Computed values

formula & space group & case & method & remark & result & lab value \\
\hline
calcite lutetium orthoborate & R$\bar{3}$c & - & PET-OMAD-S (machine-learned potential) & - & C$_{44}$ 26.21 GPa; ν$_{VRH}$ 0.371; v$_{L}$ (polycrystal) 4.759 km/s; transverse elastic wave velocity in the polycrystal 2.153 km/s; elastic Debye temperature θ$_{D}$ 319.3 K & - \\
Pb2SnS2Se & I4/mmm & - & DFT-PBEsol & - & C$_{44}$ 17.01 GPa; ν$_{VRH}$ 0.273; v$_{L}$ (polycrystal) 3.697 km/s; transverse elastic wave velocity in the polycrystal 2.064 km/s; elastic Debye temperature θ$_{D}$ 231.5 K & - \\
famatinite-type InGa3P4 & I-42m & - & PET-OMAD-S (machine-learned potential) & - & C$_{44}$ 50.30 GPa; ν$_{VRH}$ 0.279; Vickers hardness (empirical model) 5.848 GPa; v$_{L}$ (polycrystal) 5.387 km/s; transverse elastic wave velocity in the polycrystal 2.981 km/s; elastic Debye temperature θ$_{D}$ 356.5 K & - \\
In$_{3}$AlSb$_{4}$ & P$\bar{4}$m2 & - & PET-OMAD-S (machine-learned potential) & - & C$_{44}$ 28.55 GPa; ν$_{VRH}$ 0.288; Vickers hardness (empirical model) 3.211 GPa; v$_{L}$ (polycrystal) 3.640 km/s; transverse elastic wave velocity in the polycrystal 1.988 km/s; elastic Debye temperature θ$_{D}$ 205.5 K & - \\
AlB2-type MgB2 & P6/mmm & - & DFT-PBEsol & doubtful & C$_{44}$ 72.02 GPa; ν$_{VRH}$ 0.189 & Poisson's ratio 0.183 (ceramic, resonant ultrasound spectroscopy) \\
sodium azide & R$\bar{3}$m & - & DFT-PBEsol & - & C$_{44}$ -0.52 GPa & - \\
MoSiC$_{2}$ & P6$_{3}$mc & - & PET-OMat-S (machine-learned potential) & - & C$_{44}$ 58.24 GPa; ν$_{VRH}$ 0.333; v$_{L}$ (polycrystal) 7.510 km/s; transverse elastic wave velocity in the polycrystal 3.755 km/s; elastic Debye temperature θ$_{D}$ 553.7 K & - \\
TiWAlC & P6$_{3}$mc & - & MACE-MPA-0 (machine-learned potential) & - & C$_{44}$ 135.0 GPa; ν$_{VRH}$ 0.263; v$_{L}$ (polycrystal) 6.662 km/s; transverse elastic wave velocity in the polycrystal 3.779 km/s; elastic Debye temperature θ$_{D}$ 527.0 K & - \\
LiBePS$_{4}$ & I$\bar{4}$ & - & PET-OMat-S (machine-learned potential) & - & C$_{44}$ 29.32 GPa; ν$_{VRH}$ 0.261; v$_{L}$ (polycrystal) 5.475 km/s; transverse elastic wave velocity in the polycrystal 3.113 km/s; elastic Debye temperature θ$_{D}$ 382.8 K & - \\
delafossite copper indium oxide & R$\bar{3}$m & - & PET-OMAD-S (machine-learned potential) & - & C$_{44}$ 13.15 GPa; ν$_{VRH}$ 0.385; v$_{L}$ (polycrystal) 5.246 km/s; transverse elastic wave velocity in the polycrystal 2.268 km/s; elastic Debye temperature θ$_{D}$ 319.1 K & - \\
Al & Fm-3m & at 12 GPa & DFT (LDA) & - & C$_{44}$ 65.50 GPa; ν$_{VRH}$ 0.313; v$_{L}$ (polycrystal) 8.190 km/s; transverse elastic wave velocity in the polycrystal 4.275 km/s; elastic Debye temperature θ$_{D}$ 588.8 K & Al (Fm-3m) at ambient pressure: C44 28.5 GPa (single crystal, 293 K, ultrasonic), Poisson's ratio 0.34 (bulk), longitudinal speed of sound 6300 m/s (mean value), transverse speed of sound 3.13 km/s (polycrystal, commercial purity foil, ultrasonic velocity); Al (cubic, Fm-3m) at ambient pressure: Debye temperature 420 K \\
WSiAs & P4/nmm & - & PET-OMAD-S (machine-learned potential) & - & C$_{44}$ 102.0 GPa; ν$_{VRH}$ 0.315; v$_{L}$ (polycrystal) 5.149 km/s; transverse elastic wave velocity in the polycrystal 2.677 km/s; elastic Debye temperature θ$_{D}$ 360.6 K & - \\
BNO$_{4}$ & I$\bar{4}$ & - & PET-OMAD-S (machine-learned potential) & - & C$_{44}$ 125.4 GPa; ν$_{VRH}$ 0.165; v$_{L}$ (polycrystal) 9.318 km/s; transverse elastic wave velocity in the polycrystal 5.904 km/s; elastic Debye temperature θ$_{D}$ 963.3 K & - \\
MgZn$_{2}$SSe$_{2}$ & I$\bar{4}$m2 & - & PET-OMAD-S (machine-learned potential) & - & C$_{44}$ 27.42 GPa; ν$_{VRH}$ 0.334; v$_{L}$ (polycrystal) 4.588 km/s; transverse elastic wave velocity in the polycrystal 2.292 km/s; elastic Debye temperature θ$_{D}$ 271.5 K & - \\
HfZrTiN$_{3}$ & I4mm & - & PET-OMAD-S (machine-learned potential) & - & C$_{44}$ 114.8 GPa; ν$_{VRH}$ 0.251; v$_{L}$ (polycrystal) 7.011 km/s; transverse elastic wave velocity in the polycrystal 4.042 km/s; elastic Debye temperature θ$_{D}$ 602.1 K & - \\
CsCl-type ruthenium monoaluminide & - & - & DFT-PBEsol & - & C$_{44}$ 136.7 GPa; direction-averaged ω$_{p}$ 7.858 eV; direction-averaged ρλ 5.536 10⁻¹⁶ Ω m²; ν$_{VRH}$ 0.275; v$_{L}$ (polycrystal) 6.821 km/s; transverse elastic wave velocity in the polycrystal 3.798 km/s & Poisson's ratio 0.28 (polycrystal, experimental column of Table 8) \\
Ga2NP & P-4m2 & - & DFT-PBEsol & - & C$_{44}$ 84.25 GPa; ν$_{VRH}$ 0.264; Vickers hardness (empirical model) 9.992 GPa; v$_{L}$ (polycrystal) 6.436 km/s; transverse elastic wave velocity in the polycrystal 3.645 km/s; elastic Debye temperature θ$_{D}$ 485.3 K & - \\
palladinite (palladous oxide) & - & at p = 15 GPa & DFT-PBEsol & - & C$_{44}$ 16.44 GPa; ν$_{VRH}$ 0.446; v$_{L}$ (polycrystal) 5.678 km/s; transverse elastic wave velocity in the polycrystal 1.769 km/s; elastic Debye temperature θ$_{D}$ 266.4 K & - \\
B2 PdBe & Pm$\bar{3}$m & - & DFT-PBEsol & - & C$_{44}$ 89.58 GPa; ν$_{VRH}$ 0.334; v$_{L}$ (polycrystal) 5.739 km/s; transverse elastic wave velocity in the polycrystal 2.865 km/s; elastic Debye temperature θ$_{D}$ 430.8 K & - \\
B32 LiZn & - & - & DFT-r2SCAN & - & C$_{44}$ 51.15 GPa; direction-averaged ω$_{p}$ 8.070 eV; direction-averaged ρλ 8.500 10⁻¹⁶ Ω m²; ν$_{VRH}$ 0.236; v$_{L}$ (polycrystal) 4.545 km/s; transverse elastic wave velocity in the polycrystal 2.672 km/s & - \\
NaZnAs & P4/nmm & - & PET-OMAD-S (machine-learned potential) & - & C$_{44}$ 21.22 GPa; ν$_{VRH}$ 0.261; v$_{L}$ (polycrystal) 3.934 km/s; transverse elastic wave velocity in the polycrystal 2.237 km/s; elastic Debye temperature θ$_{D}$ 272.8 K & - \\
SrCd & Pm$\bar{3}$m & - & DFT-PBE & - & C$_{44}$ 19.92 GPa; direction-averaged ω$_{p}$ 4.786 eV; direction-averaged ρλ 14.84 10⁻¹⁶ Ω m²; ν$_{VRH}$ 0.236; v$_{L}$ (polycrystal) 3.050 km/s; transverse elastic wave velocity in the polycrystal 1.793 km/s & - \\
alpha-quartz beryllium difluoride & P3$_{1}$21 & - & PET-OMAD-S (machine-learned potential) & - & C$_{44}$ 29.45 GPa; ν$_{VRH}$ 0.083; v$_{L}$ (polycrystal) 4.602 km/s; transverse elastic wave velocity in the polycrystal 3.103 km/s; elastic Debye temperature θ$_{D}$ 448.7 K & BeF2 (amorphous): Poisson's ratio 0.147 (298 K), Debye temperature 390 K (low-temperature limit) \\
TlSe-type thallium indium telluride & - & - & PET-OMAD-S (machine-learned potential) & - & C$_{44}$ 13.47 GPa; ν$_{VRH}$ 0.269; v$_{L}$ (polycrystal) 2.327 km/s; transverse elastic wave velocity in the polycrystal 1.307 km/s; elastic Debye temperature θ$_{D}$ 137.1 K & Debye temperature 148 K (TlSe type) \\
TaCo$_{2}$Al & P4/mmm & - & SevenNet-0 (machine-learned potential) & - & C$_{44}$ 40.37 GPa; ν$_{VRH}$ 0.407; v$_{L}$ (polycrystal) 4.761 km/s; transverse elastic wave velocity in the polycrystal 1.883 km/s; elastic Debye temperature θ$_{D}$ 270.1 K & - \\
TiWN & I4$_{1}$md & - & PET-OMat-S (machine-learned potential) & - & C$_{44}$ 67.64 GPa; ν$_{VRH}$ 0.342; v$_{L}$ (polycrystal) 5.536 km/s; transverse elastic wave velocity in the polycrystal 2.712 km/s; elastic Debye temperature θ$_{D}$ 392.7 K & - \\
B1 columbium carbide & - & - & DFT-PBEsol & - & C$_{44}$ 181.7 GPa; ν$_{VRH}$ 0.219; v$_{L}$ (polycrystal) 8.837 km/s; transverse elastic wave velocity in the polycrystal 5.299 km/s; elastic Debye temperature θ$_{D}$ 784.8 K & C44 150 GPa (rock salt, single crystal), Poisson's ratio 0.229, Debye temperature 742 K (from elastic constants, per gram-atom basis, average or preferred value) \\
TiWMoAl & F$\bar{4}$3m & - & DFT-r2SCAN & - & C$_{44}$ 106.5 GPa; ν$_{VRH}$ 0.392 & - \\
rutile germanium(IV) oxide & P4$_{2}$/mnm & - & PET-OMAD-S (machine-learned potential) & - & C$_{44}$ 145.7 GPa; ν$_{VRH}$ 0.259; v$_{L}$ (polycrystal) 8.086 km/s; transverse elastic wave velocity in the polycrystal 4.609 km/s; elastic Debye temperature θ$_{D}$ 722.2 K & C44 161.5 GPa (rutile structure, 298 K), Poisson's ratio 0.256 (rutile, 293 K, Hill average of single-crystal elastic constants, ultrasonic pulse), longitudinal speed of sound 8.56 km/s (rutile, 293 K, Hill average of single-crystal elastic constants, ultrasonic pulse), transverse speed of sound 4.9 km/s (rutile, 298 K), Debye temperature 870 K (tetragonal) \\
CdHgS$_{2}$ & P3m1 & - & PET-OMAD-S (machine-learned potential) & - & C$_{44}$ 12.39 GPa; ν$_{VRH}$ 0.385; v$_{L}$ (polycrystal) 3.554 km/s; transverse elastic wave velocity in the polycrystal 1.538 km/s; elastic Debye temperature θ$_{D}$ 176.8 K & - \\
TiMo$_{2}$ & I4/mmm & - & PET-MAD-S 1.6 (machine-learned potential) & - & C$_{44}$ 63.31 GPa; ν$_{VRH}$ 0.303; v$_{L}$ (polycrystal) 5.588 km/s; transverse elastic wave velocity in the polycrystal 2.972 km/s; elastic Debye temperature θ$_{D}$ 392.6 K & - \\
In$_{4}$P$_{3}$As & I$\bar{4}$2m & - & GFN1-xTB (tight binding) & - & C$_{44}$ 29.46 GPa; ν$_{VRH}$ 0.341; Vickers hardness (empirical model) 3.424 GPa; v$_{L}$ (polycrystal) 4.402 km/s; transverse elastic wave velocity in the polycrystal 2.165 km/s; elastic Debye temperature θ$_{D}$ 241.5 K & - \\